Simulation summary

[DFT-PBEsol] zinc blende InP (F-43m), uniaxial strain ε = -2.25% along [001]: average electron effective mass = 0.05 m_e; vs observed: unstrained InP (F-43m): electron mass 0.079 m_e
[DFT-PBE] LiAg (P4/mmm), (3+3) SL (remark: doubtful): DOS near EF (about ±0.4 eV) = 0.304 states/eV per atom